Calculated properties

Compound & Symmetry & Case & Method & Remark & Highest phonon wavenumber at q = 0 (without LO–TO splitting) [cm^-1] & lab value \\
\hline
L12 Ni3Co & Pm-3m & +1.6% biaxial strain in the (001) plane & GGA-PBEsol & without LO-TO splitting & 287 & - \\
SrOBr & C2/m, no. 12 & at 1.5 GPa & DFT-LDA & without LO-TO splitting & 846 & - \\
Cu$_2$ZnSnSe$_3$S & Cm, no. 8 & at the lattice parameters of Cu$_2$CdSnSe$_3$S & PET-OMat-S (machine-learned potential) & without LO-TO splitting & 263 & - \\
Mg$_2$Pb$_3$S$_3$Se$_2$ & R$\bar{3}$m, no. 166 & +1% equibiaxial strain in (10$\bar{1}$0) & HSE & without LO-TO splitting & 303 & - \\
TiIrP & F$\bar{4}$3m, no. 216 & at 2 GPa & vdW-DF-cx & without LO-TO splitting & 298 & - \\
YTlSSe & P$\bar{6}$m2, no. 187 & -1.2% axial strain in the [0001] direction & PET-MAD-S 1.6 (machine-learned potential) & without LO-TO splitting & 276 & - \\
AlZn3 & R-3m & - & HSE & doubtful: it relaxed to a cell whose proportions differ from the given one's by over 8%; without LO-TO splitting & 284 & - \\
cadmium orthosilicate & I$\bar{4}$2d, no. 122 & at the lattice parameters of Zn$_2$SiO$_4$ & GGA-PBEsol & without LO-TO splitting & 1000 & - \\
MgZn$_2$SSe$_2$ & I$\bar{4}$m2, no. 119 & - & PET-OMAD-S (machine-learned potential) & without LO-TO splitting & 334 & - \\
CaTiGa & P4/nmm, no. 129 & - & GGA-PBEsol & without LO-TO splitting & 251 & - \\
Li$_5$Pt & P$\bar{6}$2m, no. 189 & - & vdW-DF3-opt2 & without LO-TO splitting & 455 & - \\
BaCa$_2$MgSi$_2$O$_8$ & P$\bar{3}$, no. 147 & - & CAM-B3LYP & without LO-TO splitting & 1018 & - \\
GdIr$_2$Ga$_2$ & I4/mmm, no. 139 & -1% axial strain in the [001] direction & r²SCAN & without LO-TO splitting & 266 & - \\
Ta$_3$TiRh$_2$ & P4mm, no. 99 & - & GGA-PBEsol & without LO-TO splitting & 263 & - \\
Mg$_6$TiO$_8$ & Fm$\bar{3}$m, no. 225 & -1.5% axial strain in the [001] direction & rigid-ion Morse (force field) & without LO-TO splitting & 784 & - \\
Ir$_2$AlSi & Fm$\bar{3}$m, no. 225 & - & DFT-LDA & without LO-TO splitting & 336 & - \\
RbSe$_3$Br & R3m, no. 160 & - & GGA-PBEsol & without LO-TO splitting & 288 & - \\
Hf$_2$NbSe$_2$Te$_4$ & P3m1, no. 156 & +1.5% axial strain in the [11$\bar{2}$0] direction & r2SCAN+D3(BJ) & without LO-TO splitting & 248 & - \\
BeCuGaS3 & Cm & on the lattice of BeCuGaSe3 & r²SCAN & without LO-TO splitting & 457 & - \\
Ag$_2$Pd$_3$Zn & P4/mmm, no. 123 & - & HSE12 & doubtful: it relaxed to a cell whose proportions differ from the given one's by over 8%; without LO-TO splitting & 201 & - \\
RuSi$_4$P$_4$ & P1, no. 1 & - & GGA-PBEsol & without LO-TO splitting & 513 & - \\
Ti$_2$VIr$_2$CuGa$_2$ & P$\bar{4}$m2, no. 115 & - & r²SCAN & without LO-TO splitting & 298 & - \\
ScNb2Mo & Immm & - & GGA-PBEsol & without LO-TO splitting & 262 & - \\
delafossite silver aluminate & R$\bar{3}$m, no. 166 & at 12 GPa & PET-OMAD-S (machine-learned potential) & without LO-TO splitting & 742 & AgAlO2 (3-layer polytype, R-3m) at ambient pressure: highest zone-centre phonon 711 cm⁻¹ (powder, Raman) \\